Calculated properties

Crystal  Theory  Result  experiment
B2 LaAg  hybrid DFT (HSE06)  lattice constant a 3.842 Å  a = 3.79 Å (CsCl type)
marcasite-type OsP$_2$  PBE+D3  volume 14.6 Å³/atom  volume 14.45 Å³/atom (120 K, diffraction)
senarmontite (Sb$_2$O$_3$)  rev-vdW-DF2  energy of formation -1.38 eV/atom  formation enthalpy -711.3 kJ/mol, or -1.474 eV/atom (cubic, 298 K)
Heusler Co$_2$TiSn  rev-vdW-DF2  spin moment of Co 1.04 μB; spin moment of Ti 0.02 μB  ordered moment 1.03 μB (for Co, Moment per Co)